DFT results

- Fe2Rh5Si (Pbam): BEEF-vdW volume 13.7 Å³ per atom
- Cu3Ga (Fm-3m): DFT-PBEsol volume 12.2 Å³ per atom
- TiWS3Se (R3m): r²SCAN+rVV10 volume 19.2 Å³ per atom
- MgGeN2 (R-3m): DFT-HSE06 volume 9.3 Å³ per atom
- In6GaN7 (R3), uniaxial strain ∥ [1-100]: -2.4%: PET-OMat-S (machine-learned potential) volume 15.2 Å³ per atom
- ZrCu4Cd (F-43m): DFT (LDA) volume 13.6 Å³ per atom
- half-Heusler YNiSb: MS2 volume 20.7 Å³ per atom [measured: volume = 20.96 Å³/atom (diffraction)]
- LaLi3Al2 (P6/mmm): vdW-DF-cx volume 21.2 Å³ per atom
- PuGe (Pnma): PET-OMat-S (machine-learned potential) (remark: doubtful: it relaxed to a cell whose proportions differ from the given one's by over 8%) volume 23.3 Å³ per atom
- Sc3VRu4 (R-3m): PET-OMat-S (machine-learned potential) volume 15.7 Å³ per atom
- BaGe3S4 (Cmmm): DFT-PBEsol volume 22.3 Å³ per atom
- CdS (R3m), +3% uniaxial strain along [1-100]: Stillinger-Weber (force field) volume 25.3 Å³ per atom [measured: unstrained CdS (F-43m): volume = 24.81 Å³/atom (diffraction)]